DFT results

Compound & Space group & Case & Functional & Remark & Result & experiment \\
\hline
monoclinic GeTi3C3Sn & Pm & - & DFT (PBEsol) & - & formation energy 0.2 eV per atom & - \\
hexagonal YRu3SnSi & P-6m2 & +1.2% (0001) biaxial strain & DFT (PBE) & - & strain normal to the (0001) plane -0.919 % & - \\
beta-tridymite SiO2 & P63/mmc & +2.4% uniaxial strain along [11-20] & DFT (PBEsol) & - & volume 18 Å³ per atom & unstrained SiO2 (P63/mmc): volume 15.23 Å³/atom (diffraction) \\
trigonal CdZnO2 & P3m1 & pressurized to 10 GPa & AM05 & - & lowest optical phonon at the zone centre (negative if imaginary) 34.55 cm⁻¹ & - \\
demicheleite-(Br) (BiSBr) & Pnma & uniaxial strain ε = +3.6% along [010] & r2SCAN+rVV10 & - & theoretical smallest direct gap 2.221 eV & BiSBr (Pnma): smallest direct gap 1.97 eV (nanostructure, diffuse reflectance) \\
monoclinic Mo3Nb2Cr3N8 & Pm & - & r2SCAN meta-GGA & not the ground state; doubtful: it includes the strain energy of another functional's geometry & formation energy -0.7 eV per atom & - \\
tetragonal MgZnSe2 & P4/mmm & - & WC & - & formation energy -0.8 eV per atom & - \\
cubic AlP & F-43m & same cell size and shape as AlAs & GW (G0W0@PBEsol) & - & theoretical band gap 2.5 eV & unstrained AlP (F-43m): band gap 2.45 eV (300 K) \\
ZnInGaTe4 & C2 & +3% biaxial strain in the (001) plane & DFT (PBEsol) & - & hole mass (harmonic mean over directions) 0.169 m_e; energy relative to the unstrained cell 11.54 meV/atom; mean in-plane stress, positive in tension 1.918 GPa & - \\
orthorhombic Pb2ZrTiO6 & Amm2 & - & DFT (PBEsol) & - & volume 13 Å³ per atom & - \\
tetragonal InNbO4 & P-4m2 & pressurized to 2 GPa & DFT (PBEsol) & doubtful & electron effective mass 0.68 electron masses & - \\
InGa2AlSe6 & R3 & -3% uniaxial strain along [0001] & PET-MAD-S 1.6 (machine-learned potential) & - & energy relative to the unstrained cell 6.105 meV/atom; uniaxial stress, positive in tension -2.858 GPa & - \\
Pt & Fm-3m & - & vdW-DF2 & - & bulk modulus 151 GPa & bulk modulus 278.3 GPa (300 K) \\
rhombohedral Ti5W3C4 & R3m & +1% (0001) biaxial strain & DFT (PBEsol) & - & lattice constant a 3.044 Å; lattice constant c 57.07 Å; density 9.125 g/cm³; mean distance to the nearest neighbour 2.100 Å; shortest distance from Ti to its first shell of neighbours 2.075 Å; longest distance from Ti to its first shell of neighbours 2.112 Å & - \\
Tl5Sb4Bi & I-4m2 & - & PET-OMAD-S (machine-learned potential) & - & lowest optical phonon at the zone centre (negative if imaginary) 20.91 cm⁻¹ & - \\
rhombohedral GaP & R-3m & +1% (11-20) biaxial strain & r2SCAN meta-GGA & - & volume 21 Å³ per atom & unstrained GaP (F-43m): volume 20.24 Å³/atom (diffraction) \\
Mg3Hf2O7 & Cmc21 & - & SevenNet-0 (machine-learned potential) & - & formation energy -3.1 eV per atom & - \\
tetragonal EuNb2O6 & P4/mmm & uniaxial strain ε = -1% along [001] & DFT (PBEsol) & - & magnetic moment 0.7 μB per atom & - \\
1T-HfSe2 & - & +1.5% shear, axes [11-20] and [0001] & HSE06 hybrid DFT & - & theoretical smallest direct gap 2.154 eV & unstrained HfSe2 (1T, P-3m1): smallest direct gap 2.02 eV (reflectivity) \\
trigonal GeSnC & P3m1 & - & PET-MAD-S 1.6 (machine-learned potential) & - & formation energy 1.5 eV per atom & - \\
SnZn5S6 & P3m1 & - & vdW-DF-cx & doubtful: the gap is so narrow that the bands may be inverted & hole mass (harmonic mean over directions) 0.547 m_e & - \\
Si4GeSn3 & Cmm2 & +0.8% biaxial strain in the (001) plane & DFT (PBEsol) & - & density of states within about 0.2 eV of the Fermi level 0.035 states/eV per atom; energy relative to the unstrained cell 0.974 meV/atom; mean in-plane stress, positive in tension 0.848 GPa & - \\
cubic Mo2Ni & Fm-3m & - & DFT (PBEsol) & doubtful & mean Fermi velocity 3.598 10⁵ m/s & - \\
monoclinic MgMnOSe & Pm & +1% (010) biaxial strain & DFT (PBE) & - & magnetic moment 0.0 μB per atom & - \\
YBi2 & Cmce & +5.4% shear strain between [001] and [100] & DFT (PBE) & - & density of states within about 0.4 eV of the Fermi level 0.439 states/eV per atom; energy relative to the unstrained cell 2.178 meV/atom; shear stress 0.267 GPa & - \\
hexagonal Ba3FeIr2O9 & P63/mmc & - & PBE+U & - & formation energy -2.2 eV per atom & - \\
trigonal In3GaN4 & P3m1 & uniaxial strain ε = +1.6% along [0001] & DFT (PBE) & - & volume 15 Å³ per atom & - \\
tetragonal KCuH3 & I4/mcm & +1.5% (001) biaxial strain & PET-OMAD-S (machine-learned potential) & - & energy relative to the unstrained cell 0.819 meV/atom; mean in-plane stress, positive in tension 0.763 GPa & - \\
Mg2Bi & I4/mmm & - & PBE+D3(BJ)+SOC & - & density of states within about 0.2 eV of the Fermi level 0.438 states/eV per atom; mean Fermi velocity 8.626 10⁵ m/s & - \\
trigonal In8WSSe6 & P3m1 & - & rVV10 & - & volume 29 Å³ per atom & - \\
wurtzite CuCl & - & +1.5% (0001) biaxial strain & GFN1-xTB (tight binding) & without LO-TO splitting & highest zone-center phonon 251 cm⁻¹ & unstrained CuCl (F-43m): highest zone-centre phonon 173 cm⁻¹ (single crystal, 80 K, Raman) \\
Pt4GeSi & P-6m2 & - & r2SCAN meta-GGA & - & density of states within about 0.2 eV of the Fermi level 0.393 states/eV per atom & - \\